Computed values

| Crystal | Space group | observed | Method | Remark | Result |
|---|---|---|---|---|---|
| ZnMn2Se4 | Fd-3m | - | r2SCAN meta-GGA | - | max. atomic moment 3.97 μB; Js 0.62 T; unsigned degree of spin polarisation at EF 100 %; energetic preference for ferromagnetism over the lowest-lying alternative ordering 65 meV per magnetic atom |
| NiCr2S4 | No. 12 | ordered moment 1.57 μB (for Cr, 1.8 K, powder neutron diffraction) | r2SCAN meta-GGA | - | max. atomic moment 2.62 μB; Js 0.00 T |
| Sr2AlWO6 | No. 225 | - | r2SCAN meta-GGA | - | max. atomic moment 0.45 μB; Js 0.10 T; unsigned degree of spin polarisation at EF 100 %; energetic preference for ferromagnetism over the lowest-lying alternative ordering 35 meV per magnetic atom |
| Mn2FeCr3O8 | No. 166 | MnFe0.5Cr1.5O4 (alloy, spinel, Fd-3m): saturation moment per atom 0.114 μB | r2SCAN+U | - | max. atomic moment 4.00 μB; Js 0.00 T; energetic preference for ferromagnetism over the lowest-lying alternative ordering -66 meV per magnetic atom |
| Ba5BiIr4O18 | No. 1 | - | r2SCANh | the magnetic order is undecided | max. atomic moment 1.02 μB; Js 0.03 T; energetic preference for ferromagnetism over the lowest-lying alternative ordering -48 meV per magnetic atom |
| PuI3 | Cmcm | - | r2SCAN+rVV10 | the magnetic order is undecided | max. atomic moment 4.93 μB; Js 0.39 T |
| V4P3 | No. 63 | - | r2SCAN meta-GGA | - | max. atomic moment 0.86 μB; Js 0.00 T; unsigned degree of spin polarisation at EF 0.00 %; energetic preference for ferromagnetism over the lowest-lying alternative ordering -16 meV per magnetic atom |
| MnGa2O4 | Fd-3m | ordered moment 3.6 μB (cubic, for Mn, 4.2 K) | HSE06 hybrid DFT | - | max. atomic moment 4.05 μB; Js 0.00 T; energetic preference for ferromagnetism over the lowest-lying alternative ordering -24 meV per magnetic atom |
| Co36O37 | No. 156 | - | r2SCAN+U | - | max. atomic moment 2.53 μB; Js 1.42 T |
| Ca7FeNb8F48 | No. 2 | - | r2SCAN meta-GGA | the magnetic order is undecided | max. atomic moment 3.46 μB; Js 0.04 T; energetic preference for ferromagnetism over the lowest-lying alternative ordering -11 meV per magnetic atom |
| Fe21O23 | No. 1 | - | r2SCAN+U | - | max. atomic moment 3.94 μB; Js 0.00 T; energetic preference for ferromagnetism over the lowest-lying alternative ordering -45 meV per magnetic atom |
| Zr4VO8 | C2 | - | r2SCAN+U+rVV10 | - | max. atomic moment 2.02 μB; Js 0.00 T; unsigned degree of spin polarisation at EF 0.00 %; energetic preference for ferromagnetism over the lowest-lying alternative ordering -7 meV per magnetic atom |
| Y4ZrSi3 | No. 162 | - | r2SCAN meta-GGA | - | max. atomic moment 0.08 μB; Js 0.01 T; unsigned degree of spin polarisation at EF 9 % |
| Ni15PdSi8O32 | C2/m | - | r2SCAN+U | the magnetic order is undecided | max. atomic moment 1.71 μB; Js 0.09 T; energetic preference for ferromagnetism over the lowest-lying alternative ordering -3 meV per magnetic atom |
| Lu8Y7VO24 | P-3m1 | - | r2SCAN0 | the magnetic order is undecided | max. atomic moment 1.67 μB; Js 0.04 T; energetic preference for ferromagnetism over the lowest-lying alternative ordering 0.0 meV per magnetic atom |
| Pd4Cu | I4/mmm | - | r2SCAN meta-GGA | the magnetic order is undecided | max. atomic moment 0.35 μB; Js 0.17 T; unsigned degree of spin polarisation at EF 63 %; energetic preference for ferromagnetism over the lowest-lying alternative ordering 0.0 meV per magnetic atom |
| Ti5Sn4 | No. 193 | - | r2SCAN meta-GGA | the magnetic order is undecided | max. atomic moment 0.50 μB; Js 0.06 T; unsigned degree of spin polarisation at EF 15 %; energetic preference for ferromagnetism over the lowest-lying alternative ordering 0.0 meV per magnetic atom |
| VPt8 | No. 139 | - | r2SCAN+rVV10 | the magnetic order is undecided | max. atomic moment 0.38 μB; Js 0.01 T; unsigned degree of spin polarisation at EF 8 %; energetic preference for ferromagnetism over the lowest-lying alternative ordering 1 meV per magnetic atom |
| La4SnBi2 | No. 122 | - | r2SCAN+rVV10 | - | max. atomic moment 0.19 μB; Js 0.09 T; unsigned degree of spin polarisation at EF 51 %; energetic preference for ferromagnetism over the lowest-lying alternative ordering 6 meV per magnetic atom |
| Ca5Ge3O | I4/mcm | - | r2SCAN meta-GGA | - | max. atomic moment 0.13 μB; Js 0.00 T; unsigned degree of spin polarisation at EF 0.00 %; energetic preference for ferromagnetism over the lowest-lying alternative ordering -13 meV per magnetic atom |
| Fe5Si3 | No. 193 | ordered moment 1.05 μB (Mn5Si3 type, for Fe, one of two inequivalent Fe sites), saturation magnetisation 0.75 T | r2SCAN+rVV10 | - | max. atomic moment 2.44 μB; Js 0.00 T; unsigned degree of spin polarisation at EF 0.00 %; energetic preference for ferromagnetism over the lowest-lying alternative ordering -10 meV per magnetic atom |
| GdYO2 | No. 194 | - | r2SCAN meta-GGA | - | max. atomic moment 6.91 μB; Js 0.00 T; unsigned degree of spin polarisation at EF 0.00 %; energetic preference for ferromagnetism over the lowest-lying alternative ordering -37 meV per magnetic atom |
| La3Co4Si4 | Immm | - | r2SCAN meta-GGA | - | max. atomic moment 1.15 μB; Js 0.00 T; unsigned degree of spin polarisation at EF 0.00 % |
| La9In4 | I4/m | - | r2SCAN meta-GGA | the magnetic order is undecided | max. atomic moment 0.09 μB; Js 0.02 T; unsigned degree of spin polarisation at EF 14 % |